First-principles data

Within PBEsol, tetragonal HfLiNi (space group I4mm, No. 107) is found to have a volume of 14.8 Å3/atom.
tetragonal ordered AlP0.75As0.25 (space group P-4m2, No. 115) (+0.8% strain applied along the [100] axis) was studied in PET-OMat-S (machine-learned potential), where its volume equals 21.6 Å3/atom.
orthorhombic Ag2TiSeTe2 (space group Cmc21, No. 36) was studied in HISS+SOC, where its volume equals 29.6 Å3/atom.
Within EAM (force field), orthorhombic ordered Ta2W0.5Mo0.5 (space group Amm2, No. 38) is found to have a volume of 17.2 Å3/atom.
orthorhombic Zn3Ta2O8 (space group Cmce, No. 64) was studied in r2SCAN+D3(BJ)-ATM, where its volume equals 12.0 Å3/atom. In the lab, Zn3Ta2O8 (C2/c) shows a volume of 12.26 Å³/atom (diffraction).
Within SevenNet-l3i5 (machine-learned potential), tetragonal potassium niobium oxide (-1% strain applied along the [001] axis) is found to have a volume of 13.6 Å3/atom. As measured, unstrained KNbO3 (P4mm) has a volume of 12.98 Å³/atom (diffraction).
Within HSE06, MgLa2Y (space group P4mm) (-1.6% biaxial strain in the (001) plane) is found to have a volume of 33.2 Å3/atom.
Within r2SCAN, rhombohedral KLaO2 (space group R-3m, No. 166) (pressurized to 7.5 GPa) is found to have a volume of 16.9 Å3/atom. Experiment gives KLaO2 (R-3m) at ambient pressure a volume of 18.49 Å³/atom (diffraction).
orthorhombic gallium monoxide (space group Imm2, No. 44) (+1% strain applied along the [010] axis) was studied in PBEsol, where its volume equals 15.4 Å3/atom.
Within PET-OMat-S (machine-learned potential), tetragonal BeCu2Cl4 (space group I-42m, No. 121) is found to have a volume of 20.7 Å3/atom.
L12 VPd3 was studied in HSE06 (remark: doubtful), where its volume equals 15.0 Å3/atom. Experiment gives VPd3 (I4/mmm) a volume of 14.34 Å³/atom (diffraction).
Within PBEsol, Fe3AlSi2 (space group P4/mmm) is found to have a volume of 10.6 Å3/atom.
Within r2SCAN+rVV10, monoclinic ordered Ga0.5Sc0.5YN2 (space group Cm, No. 8) is found to have a volume of 12.7 Å3/atom.
Within AM05+U, O3-sodium cobalt oxide (ε_biax = +2% in the (0001) plane) is found to have a volume of 9.5 Å3/atom.
monoclinic BaAg2SnS2Se2 (space group C2, No. 5) was studied in PET-OMAD-S (machine-learned potential), where its volume equals 25.7 Å3/atom.
cubic KRbNaInF6 (space group F-43m, No. 216) was studied in TM, where its volume equals 15.8 Å3/atom.